- molybdenum(IV) oxide (MoO$_{2}$) (Fm$\bar{3}$m, cubic): DFT (PBEsol) (remark: doubtful) crystallographic density D$_{x}$ 7.223 g/cc, mean nearest-neighbor separation 2.122 Å; vs experiment: MoO2 (rutile-type): density 6.47 g/cm³
- Pd$_{2}$CaSi$_{2}$ (I4/mmm, tetragonal): DFT (PBE) crystallographic density D$_{x}$ 5.798 g/cc, mean nearest-neighbor separation 2.591 Å, cell length a 4.224 Å, c lattice constant 9.922 Å, average of the 5 shortest interatomic distances from the Si site 2.456 Å; vs experiment: a = 4.22, c = 9.77 Å
- cubic SrF2 (Fm-3m), -1.5% biaxial strain in the (001) plane: DFT (PBEsol) crystallographic density D$_{x}$ 4.431 g/cc, mean nearest-neighbor separation 2.482 Å, shortest center-to-vertex distance in the F coordination polyhedron 2.482 Å, longest F bond length in the first coordination shell 2.482 Å, ε$_{⊥}$ (normal to the (001) plane) 1.166 %; vs experiment: unstrained SrF2 (Fm-3m): density 4.24 g/cm³ (theoretical full density)
- willemite-II trisilicon tetranitride, (001) biaxial strain, ε = +2%: DFT (PBE) crystallographic density D$_{x}$ 3.346 g/cc, mean nearest-neighbor separation 1.765 Å, shortest center-to-vertex distance in the N coordination polyhedron 1.765 Å, longest N bond length in the first coordination shell 1.772 Å, ε$_{⊥}$ (normal to the (001) plane) -2.004 %; vs experiment: unstrained Si3N4 (β, P63/m): density 3.19 g/cm³ (x-ray diffraction)
- cubic BiRb$_{3}$ (Fm$\bar{3}$m, cubic), -0.8% axial strain in the [110] direction: DFT (r2SCAN) crystallographic density D$_{x}$ 4.249 g/cc, mean nearest-neighbor separation 3.888 Å, shortest center-to-vertex distance in the Rb coordination polyhedron 3.888 Å, longest Rb bond length in the first coordination shell 3.902 Å, mean transverse strain ε$_{trans}$ 0.239 %; vs experiment: unstrained BiRb3 (cubic, Fm-3m): density 4.27 g/cm³ (X-ray density)
- TiLaO$_{2}$Se (P4/mmm, tetragonal): DFT (r2SCAN) crystallographic density D$_{x}$ 6.051 g/cc, mean nearest-neighbor separation 2.286 Å, cell length a 4.049 Å, c lattice constant 4.985 Å, average of the 2 shortest interatomic distances from the Se site 2.493 Å
- half-Heusler YNiBi (F-43m): DFT (PBEsol) crystallographic density D$_{x}$ 9.100 g/cc, mean nearest-neighbor separation 2.765 Å, cell length a 6.385 Å, average of the 8 shortest interatomic distances from the Ni site 2.765 Å; vs experiment: a = 6.408 Å (powder XRD)
- HfGe$_{2}$SiO$_{8}$ (Pm, monoclinic): DFT (PBEsol) crystallographic density D$_{x}$ 6.796 g/cc, mean nearest-neighbor separation 1.870 Å, cell length a 4.465 Å, b 2.919 Å, c lattice constant 8.996 Å, lattice angle β of the conventional cell 90.58 degrees
- GaB3N2P2 (Amm2): DFT (PBEsol) crystallographic density D$_{x}$ 3.859 g/cc, mean nearest-neighbor separation 1.769 Å, cell length a 3.065 Å, b 6.117 Å, c lattice constant 8.819 Å, average of the 2 shortest interatomic distances from the Ga site 1.889 Å
- ZnCaO$_{2}$ (C2/m, monoclinic): DFT (PBEsol) crystallographic density D$_{x}$ 4.862 g/cc, cell length a 5.425 Å, b 9.935 Å, c lattice constant 5.424 Å, lattice angle β of the conventional cell 105.5 degrees, average of the 6 shortest interatomic distances from the Ca site 2.330 Å
- BaHfPBi (R3m, rhombohedral): DFT (PBE) crystallographic density D$_{x}$ 7.962 g/cc, mean nearest-neighbor separation 2.900 Å, cell length a 4.109 Å, c lattice constant 23.78 Å, average of the 3 shortest interatomic distances from the P site 2.677 Å
- FeKRb$_{2}$F$_{6}$ (Fm$\bar{3}$m, cubic): DFT (PBEsol) crystallographic density D$_{x}$ 3.636 g/cc, mean nearest-neighbor separation 2.234 Å, cell length a 8.853 Å, average of the 6 shortest interatomic distances from the Fe site 1.938 Å; vs experiment: a = 8.869 Å (elpasolite)
- InAlO3 (C2/m): DFT-LDA crystallographic density D$_{x}$ 5.934 g/cc, mean nearest-neighbor separation 1.911 Å, cell length a 11.13 Å, b 3.027 Å, c lattice constant 6.495 Å, lattice angle β of the conventional cell 103.9 degrees
- MgPbS$_{2}$ (I4/mcm, tetragonal): DFT (PBE) crystallographic density D$_{x}$ 5.513 g/cc, mean nearest-neighbor separation 2.664 Å, cell length a 7.285 Å, c lattice constant 6.712 Å, average of the 4 shortest interatomic distances from the Mg site 2.499 Å
- AuCu (Pm$\bar{3}$m, cubic): DFT (PBEsol) crystallographic density D$_{x}$ 15.03 g/cc, mean nearest-neighbor separation 2.654 Å, cell length a 3.064 Å, average of the 8 shortest interatomic distances from the Au site 2.654 Å; vs experiment: AuCu (tetra-auricupride, P4/mmm): density 15.03 g/cm³
- Mg2ZnO3 (C2/m), C2/m order with 44% unlike pairs: DFT (r2SCAN) crystallographic density D$_{x}$ 4.761 g/cc, mean nearest-neighbor separation 2.098 Å, cell length a 15.51 Å, b 2.989 Å, c lattice constant 5.168 Å, lattice angle β of the conventional cell 109.4 degrees